DFT results

| crystal | space group | theory | volume [Å³ per atom] | experimental value |
|---|---|---|---|---|
| cubic tripotassium tetrathiovanadate | No. 217 | GGA-PBE | 29.0 | K3VS4 (Pnma): volume = 27.56 Å³/atom (diffraction) |
| tetragonal Cu₂AsO₄ | No. 121 | r2SCAN meta-GGA | 12.4 | - |
| Rb3ZrF7 | Fmm2 | r2SCAN meta-GGA | 19.0 | - |
| cubic NiMnAc₂O₆ | No. 225 | PBE+U | 12.4 | - |
| GdNbN2 | P63/mmc | r2SCAN meta-GGA | 12.4 | - |
| rhombohedral caesium hexachloroantimonate | No. 148 | GGA-PBE | 34.8 | - |
| KPt4SiAs2 | P4/mmm | r2SCAN meta-GGA | 19.9 | - |
| orthorhombic LiCu₃Se₃ | No. 59 | r2SCAN+rVV10 | 19.1 | - |
| ZrCu4Cd | F-43m | r2SCAN meta-GGA | 14.3 | - |
| orthorhombic Li₂CaBeN₂ | No. 58 | r2SCAN meta-GGA | 11.2 | - |
| Sc4NiAs | P21/m | r2SCAN meta-GGA | 19.5 | - |
| Cu2GaAlSe4 | P-42c | r2SCAN meta-GGA | 21.7 | - |